Calculated properties

Compound; Space group; System; Theory; Remark; Result; experiment
RaPtCl6; R-3m; +1.5% biaxial strain in the (0001) plane; r2SCAN meta-GGA; -; "optical absorption threshold at 10 per micron 2.630 eV; optical reflectance for 589 nm light 17.99 %; real part of the complex refractive index at 589 nm 2.472; imaginary refractive index (589 nm) 0.045; real part of the complex refractive index at 193 nm 1.387; imaginary refractive index (193 nm) 0.152"; -
V4Fe7RhSi4; P-43m; -; r2SCAN meta-GGA; "doubtful; without LO-TO splitting"; maximum zone-center phonon frequency (no LO-TO splitting) 378 1/cm; -
Au3Cu3P2S8; P1; -; PET-OMat-S (machine-learned potential); -; lowest q = 0 optical phonon frequency ν_opt (minus sign if imaginary) 27.19 1/cm; -
Fe3Ni; Immm; -; DFT (PBEsol); -; "lattice parameter a 2.884 Å; lattice constant b 3.921 Å; cell parameter along the c axis 7.825 Å; density 8.491 g/cm³; avg. NN distance r_NN 2.415 Å; shortest Fe nearest-neighbour distance 2.409 Å"; -
TaPt3; Pm-3m; -; PET-OMat-S (machine-learned potential); -; atomic volume 15.9 A^3/atom; TaPt3 (Pmmn): volume = 15.39 Å³/atom (diffraction)
beta-MgMoO4; C2/m; +3% uniaxial strain along [100]; DFT (PBEsol); -; atomic volume 13.5 A^3/atom; unstrained MgMoO4 (C2/m): volume = 13.23 Å³/atom (293 K, diffraction)
Li2TaO3; C2/m; Imm2 order; r2SCAN meta-GGA; -; computed band gap E_g 0.00 eV; -
ordered Zr0.5Hf0.5S1.75Se0.25; Cm; at 4 GPa; HSE06 hybrid DFT; -; "longest Hf bond length in the first coordination shell 2.647 Å; relative change in volume ΔV/V_0 -7.376 %"; -